Formula, Space group, System, Theory, Remark, Result, measured
LaYO3, P3m1, -1.5% biaxial strain in the (10-10) plane, HSE06@PBE, -, theoretical VBM–CBM gap 5.8 eV, -
ScSnGeSbSe5, P3m1, biaxially strained by -2% in the (0001) plane, DFT (r2SCAN), doubtful: it includes the strain energy of another functional's geometry, strain energy per atom -1.976 meV atom⁻¹, -
WIrO4, Cmmm, -0.8% uniaxial strain parallel to [010], DFT (LDA), -, theoretical VBM–CBM gap 0.0 eV, -
Hf2ZrV, Imm2, -0.5% biaxial strain in the (001) plane, DFT-PBEsol, -, density of states within about 0.2 eV of the Fermi energy 1.348 states/eV per atom; mean Fermi velocity ⟨v_F⟩ 2.259 10⁵ m/s; degree of spin polarisation around E_F -32.88 %; maximum site-projected spin moment 1.724 μB, -
TaWS2Se2, P3m1, "uniaxial ε_[1-100] = +2.4%, ε_⊥ = 0", DFT (LDA), "doubtful: the average over energy may be far from the value at the Fermi level itself, and can even change the other way", density of states within about 0.4 eV of the Fermi energy 0.353 states/eV per atom, -
Sn5C3, P-43m, -, DFT (LDA), -, enthalpy of formation 1.0 eV atom⁻¹, -
GeSiO4, C2, -, DFT-PBEsol, -, lattice constant a 8.926 Å; lattice parameter b 5.055 Å; lattice constant c 8.425 Å; crystal density 2.878 g/cm³; nearest-neighbor distance averaged over all atoms 1.674 Å; lattice parameter β (conventional cell) 90.88 deg, -
Ti2CO2, I-4m2, -, PBE+D3(BJ), -, volume per atom 13 Å³ per atom, -
AlBAs2, I212121, -1% uniaxial strain parallel to [001], DFT (r2SCAN), -, hole effective mass (harmonic mean over directions) 0.273 m0; strain energy per atom 0.664 meV atom⁻¹; applied uniaxial stress (σ > 0 for tension) -1.152 GPa, -
PtAuSn8, C222, -, SevenNet-0 (machine-learned potential), -, lowest Γ-point phonon frequency excluding acoustic modes (imaginary reported as negative) 21.45 1/cm, -
Cd5S4Se, R3m, at 6 GPa, DFT-PBE, -, lattice constant a 4.101 Å; lattice constant c 50.30 Å; crystal density 5.231 g/cm³; nearest-neighbor distance averaged over all atoms 2.501 Å; smallest first-neighbour distance of selenium 2.572 Å; distance from Se to its farthest first-shell neighbor 2.593 Å, -
Sc5GaN6, C2/m, -, RPBE, doubtful: it includes the strain energy of another functional's geometry, enthalpy of formation -1.4 eV atom⁻¹, -
2H-CuInO2, P63/mmc, +1% uniaxial strain along [0001], AM05, -, m_e* 0.48 m0, -
Ni2GaAl, P4/mmm, biaxially strained by +1% in the (110) plane, PET-MAD-S 1.6 (machine-learned potential), -, volume per atom 12 Å³ per atom, -
LiPdIn2, Fm-3m, -, DFT-PBE, -, enthalpy of formation -0.5 eV atom⁻¹, -
alpha-quartz germanium dioxide, -, -, rigid-ion Morse (force field), -, volume per atom 17 Å³ per atom, "volume = 13.54 Å³/atom (298 K, diffraction)"